Simulation summary

Formula, Space group, measured, Method, Remark, V/N [Å^3/atom]
AgHS, "Ama2, #40", -, PET-MAD-S 1.6 (machine-learned potential), -, 17.9
LaHS2, P21/m, -, SevenNet-l3i5 (machine-learned potential), -, 22.7
Al2Tl4MgCa2, "C2/m, #12", -, r2SCAN meta-GGA, -, 25.4
Mg4ZnIn5, P4/mmm, -, r2SCAN meta-GGA, -, 22.1
Ti4Sr5BaO14, "Cmmm, #65", -, HSE06 hybrid DFT, -, 13.0
ZnTe, "P4/nmm, #129", ZnTe (F-43m): volume = 28.22 Å³/atom (diffraction), optB88-vdW, -, 29.2
InTl4I5, "Immm, #71", -, PET-OMAD-S (machine-learned potential), -, 40.3
Cu4Pt5W, "P4/mmm, #123", -, EAM (force field), -, 13.6
BiAu4In2Sb, "Pmm2, #25", -, r2SCAN meta-GGA, -, 23.6
NbCrSrBaO6, "F-43m, #216", -, LDA+U, not the ground state, 12.3
Cd5SeTe4, I-4, -, r2SCAN meta-GGA, -, 33.9
Mg2BaTe3, "Immm, #71", -, r2SCAN meta-GGA, -, 33.3
GaIn3AsPSb2, "Amm2, #38", -, DFT (PBEsol), -, 29.1
Cd4Ba4P4BrCl3, "R3m, #160", -, rev-vdW-DF2, -, 29.7
RhLa2, "R-3m, #166", -, PET-OMat-S (machine-learned potential), -, 32.6
NbVSi, Pnma, -, r2SCAN meta-GGA, -, 14.6